Formula & Space group & System & Functional & Remark & Highest zone-center phonon frequency [cm⁻¹] & experimental value \\
\hline
KCl & - & - & PW91 & without LO-TO splitting & 129 & highest zone-centre phonon 145.4 cm⁻¹ \\
AgNaCl$_{2}$ & #166 & - & PET-OMat-S (machine-learned potential) & without LO-TO splitting & 181 & - \\
Si$_{2}$N$_{2}$O & #36 & uniaxial strain ε = +2.4% along [010] & GGA-PBE & without LO-TO splitting & 1046 & - \\
Cs2TiCl6 & Fm-3m & - & GGA-PBE & without LO-TO splitting & 314 & - \\
4H-Ge & #194 & (0001) biaxial strain, ε = -1.5% & GFN1-xTB (tight binding) & without LO-TO splitting & 242 & unstrained Ge (diamond type, Fd-3m): highest zone-centre phonon 301 cm⁻¹ (Raman scattering) \\
NaHF$_{2}$ & #166 & uniaxial strain ε = -2.4% along [0001] & PBE+D3(BJ) & doubtful; without LO-TO splitting & 1684 & unstrained NaHF2 (R-3m): highest zone-centre phonon 1500 cm⁻¹ (A2u, HF2 asymmetric stretch, broad band, vibrational and neutron spectroscopy) \\
SrMgSe$_{2}$ & #166 & (0001) biaxial strain, ε = -1.5% & PBEsol+D3 & without LO-TO splitting & 271 & - \\
InGa4As2Sb3 & I-4m2 & - & GGA-PBEsol & without LO-TO splitting & 243 & - \\
NaCu$_{3}$O$_{2}$ & #166 & - & GGA-PBEsol & without LO-TO splitting & 664 & - \\
hcp Sc & - & P = 1.5 GPa & GGA-PBE & without LO-TO splitting & 235 & Sc (P63/mmc) at ambient pressure: highest zone-centre phonon 230.5 cm⁻¹ (inelastic neutron scattering) \\
ZrSiC$_{2}$ & #186 & +3% biaxial strain parallel to (0001), zero out-of-plane strain & GGA-PBEsol & without LO-TO splitting & 760 & - \\
TaNbC$_{2}$ & #187 & - & PET-OMAD-S (machine-learned potential) & without LO-TO splitting & 656 & - \\
Bi$_{3}$AlN$_{4}$ & #215 & - & revPBE & without LO-TO splitting & 506 & - \\
tetragonal SrHfO$_{3}$ & #140 & - & GGA-PBEsol & without LO-TO splitting & 828 & - \\
In2PAs & P-4m2 & -1% uniaxial strain along [001] & GFN1-xTB (tight binding) & without LO-TO splitting & 329 & - \\
Bi$_{2}$Te$_{3}$ & - & two-dimensional crystal & PET-OMat-S+D3(BJ) (machine-learned potential) & without LO-TO splitting & 148 & - \\
Cr$_{2}$HfCN$_{2}$ & #156 & - & SevenNet-l3i5 (machine-learned potential) & without LO-TO splitting & 649 & - \\
Tl2ClBr & R-3m & - & WC & without LO-TO splitting & 132 & - \\
BAs & #187 & - & DFT-LDA & without LO-TO splitting & 839 & BAs (zinc blende, F-43m): highest zone-centre phonon 697.7 cm⁻¹ (single crystal, Raman spectroscopy) \\
TaVS$_{5}$ & #107 & - & MACE-MPA-0 (machine-learned potential) & without LO-TO splitting & 446 & - \\
GaAlAs$_{2}$ & #156 & - & GGA-PBEsol & without LO-TO splitting & 367 & - \\
GaAlAsSb & #160 & (0001) biaxial strain, ε = -1% & GGA-PBE & without LO-TO splitting & 321 & - \\
Cu$_{2}$MnN$_{2}$ & #164 & - & SevenNet-l3i5 (machine-learned potential) & doubtful: it relaxed to a cell whose proportions differ from the given one's by over 8%; without LO-TO splitting & 506 & - \\
ZnFeO2 & P4/mmm & - & PET-OMat-S (machine-learned potential) & without LO-TO splitting & 464 & - \\
LaB$_{6}$ & #221 & shear strain of +3% between the [110] and [001] directions & GGA-PBE & without LO-TO splitting & 1259 & unstrained LaB6 (Pm-3m): highest zone-centre phonon 1262 cm⁻¹ (single crystal, A1g mode, highest of the Raman-active modes, Raman scattering) \\
MgHgZn$_{2}$Te$_{4}$ & #115 & uniaxial strain ε = -0.75% along [100] & GGA-PBE & without LO-TO splitting & 271 & - \\
LiGaAsCl & #24 & - & GGA-PBE & without LO-TO splitting & 319 & - \\
HfW$_{4}$C$_{5}$ & #187 & - & MACE-MPA-0 (machine-learned potential) & without LO-TO splitting & 666 & - \\
KBiHf$_{2}$S$_{6}$ & #123 & - & MACE-MPA-0 (machine-learned potential) & without LO-TO splitting & 415 & - \\
InAlO$_{3}$ & #160 & lattice fixed to that of GaAlO$_{3}$ & PBE+D3(BJ) & without LO-TO splitting & 732 & - \\
PdSi & P213 & on the lattice of CoSi & PET-MAD-S 1.6 (machine-learned potential) & without LO-TO splitting & 523 & - \\
WS2 & P63/mmc & -1% biaxial strain in the (0001) plane & PBE+D3(BJ) & without LO-TO splitting & 443 & unstrained WS2 (P63/mmc): highest zone-centre phonon 438.3 cm⁻¹ (powder, 300 K, infrared reflectance) \\